We ran LDA on a sheet of Hf4TiS10 (C2/m) (2 layers) and found that its IP is 6.4 eV.
We ran PBE on a neutral Hf vacancy (14-fold site) in Hf6NiSb2 (P31m) (27-atom cell) and found that its density of states N(E) averaged over approximately EF ± 0.4 eV is 0.736 states/eV per atom.
We ran PET-OMat-S (machine-learned potential) on a (100)-oriented PbSi4Ge5 surface (I-4m2, No. 119) (6.1 Å film) (remark: doubtful: the cells may differ in a second way, such as a distortion that only some of them made, so their differences needn't come from the stated change) and found that its surface energy is 0.8 J m⁻².
We ran PBEsol on a (11-20)-oriented NiAs-type NiBi surface (8.2 Å film) and found that its avg. NN distance rNN is 2.592 angstrom, its slab thickness d between the centres of the outermost atoms is 6.207 angstrom and its separation of the closest pair of atoms is 2.572 angstrom.
We ran PBE on the (0001) surface of beta-Sn3N4 (P63/m) (6.9 Å film) and found that its IP is 5.8 eV. Experimentally, Sn3N4 (Fd-3m) has an ionisation energy of 5.9 eV (film).
We ran PBEsol on the (110) surface of β-LiAl (Fd-3m) (11.2 Å film) and found that its surface energy is 0.8 J m⁻².
We ran PBE on ZrO2 (P42/nmc) and found that its unit-cell edge length a is 3.623 angstrom and its cell parameter along the c axis is 5.281 angstrom. Experimentally, it has a = 5.11 Å (tetragonal, face-centred fluorite-type cell).
When Pd4SiGe3 (Pm, No. 6) is calculated with PBEsol, the ΔHf is -0.5 eV atom⁻¹.
When Sc2BiAlO6 (R3, No. 146) is calculated with LDA, the atomic volume is 12 A^3/atom.
When a (110)-oriented Pb2TeSe surface (Pmc2_1, No. 26) (9.6 Å film) is calculated with PBEsol, the surface energy is 0.2 J m⁻².
We ran r2SCAN on a (110)-oriented Li2PdAl surface (F-43m, No. 216) (6.5 Å film) and found that its work function φ is 3.6 eV.
When a (100) film of NiGe (about 8 Å thick, with Si for the outermost Ge) is calculated with r2SCAN, the work function φ is 4.9 eV.
When a (11-20)-oriented WC-type NbN surface (4.4 Å film) is calculated with PBE, the surface energy is 2.9 J m⁻².
We ran LDA on Ge2SSe (P2_1/m, No. 11) and found that its hole effective mass mh* harmonically averaged over directions is 0.352 m0.
When cubic BaSnO3 (Pm-3m) is calculated with LDA, the atomic volume is 14 A^3/atom. Experiment gives it a volume of 13.87 Å³/atom (diffraction).
When Ni3PdGeSi3 (Pm, No. 6) is calculated with LDA (remark: doubtful: it includes the strain energy of another functional's geometry), the excess enthalpy over a mechanical mixture of Pm Ni4GeSi3 and Pm Pd4GeSi3 is 20.27 meV/atom.